## InGa4AlP6 (space group R3), (0001) plane strained biaxially by -2%
r2SCAN+D3(BJ) results
lowest zone-center optical phonon frequency (negative if imaginary): 72.97 1/cm
orientationally averaged electronic relative permittivity εr,∞: 8.877
direction-averaged n(0): 2.979

## K2As2SnS6 (space group P-3), +0.75% strain applied along the [11-20] axis
PET-OMat-S (machine-learned potential) results
average volume per atom: 26.9 Å³ per atom
measured: unstrained K2As2SnS6 (P-3): volume 25.59 Å³/atom (293 K, diffraction)

## Pb3GeSSe2Te, sheet
DFT (r2SCAN) results
remark: doubtful
electron affinity χ: 3.29 eV

## NbWS2Se2 (space group P-6m2)
rev-vdW-DF2 results
average volume per atom: 20.0 Å³ per atom

## Mg3PH3 (space group Pm-3m)
DFT-PBEsol results
average volume per atom: 15.7 Å³ per atom

## Hf3Co2Si3 (space group Cmcm)
DFT-PBE results
mass per unit volume: 10.08 g/cm^3
mean nearest-neighbour distance: 2.448 Å
cell parameter a: 3.824 Å
unit-cell parameter b: 9.943 Å
c lattice constant: 12.79 Å
mean Co-site bond distance (CN = 4): 2.318 Å

## wurtzite BN, (10-10) biaxial strain, ε∥ = +2%, ε⊥ = 0
DFT-PBEsol results
remark: without LO-TO splitting
top zone-centre optical mode: 1089 1/cm
measured: unstrained BN (hexagonal, AA' stacking, P63/mmc): highest zone-centre phonon 1366 cm⁻¹ (Raman spectroscopy)

## MnGa (space group Pm-3m), constrained to the MnNi lattice
DFT (LDA) results
net spin moment: 0.00 μB/atom

## ordered AlSe0.75S0.25 (space group P3m1), (0001) plane strained biaxially by +1.5%
DFT (r2SCAN) results
orientationally averaged effective hole mass (harmonic average): 0.482 m₀

## wurtzite ZnSe (space group P63mc), -0.75% biaxial strain in the (0001) plane
MS2 results
electron band mass: 0.12 m₀
measured: unstrained ZnSe (phase not stated): electron mass 0.16 m_e (4.2 K, photoluminescence)

## CdZnSSe (space group R3m), (0001) plane strained biaxially by -0.5%
PBEsol+U results
average volume per atom: 22.9 Å³ per atom

## Sc2InAlO6 (space group R3), (0001) plane strained biaxially by -2%
DFT-PBE results
average volume per atom: 11.1 Å³ per atom

## CrNbO4 (space group I-4m2), (001) plane strained biaxially by +2%
PET-OMat-S (machine-learned potential) results
energy relative to the unstrained structure: 10.30 meV atom⁻¹
mean in-plane stress (negative in compression): 6.496 GPa

## ZnSnN2 (space group R3m)
DFT-PBEsol results
mass per unit volume: 6.546 g/cm^3
mean nearest-neighbour distance: 2.035 Å
cell parameter a: 3.376 Å
c lattice constant: 16.35 Å
d_avg (Sn site to first-shell neighbours): 2.015 Å

## Co3NiSi8 (space group R-3m), -1% uniaxial strain along [11-20]
DFT (LDA) results
density of states within about 0.4 eV of the Fermi energy: 0.280 states/eV per atom

## GeTiO4 (space group F-43m)
DFT (r2SCAN) results
computed E_gap: 4.81 eV